Calculated properties

Crystal, Space group, Case, Method, Remark, Mean atomic volume [A^3/atom], lab value
cubic perovskite cadmium metatitanate, -, -, PBEsol, -, 11, volume = 10.55 Å³/atom (diffraction)
AgLiO, "P63/mmc, no. 194", -, LDA, -, 10, -
Mo4S3Se5, "P3m1, no. 156", (0001) plane strained biaxially by +0.8%, GFN1-xTB (tight binding), doubtful: it relaxed to a cell whose proportions differ from the given one's by over 8%, 20, -
MnFe2Ni3, C2/m, -, PET-OMat-S (machine-learned potential), -, 11, -
LaAgO2, "P63/mmc, no. 194", -, BLYP, -, 21, -
NbMoO5, "Amm2, no. 38", -, CHGNet 0.3.0 (machine-learned potential), -, 14, -
MgZn2O3, P3m1, +1.5% biaxial strain in the (0001) plane, r2SCAN, -, 12, -
Ti2SnO6, C2, -, rSCAN, -, 18, -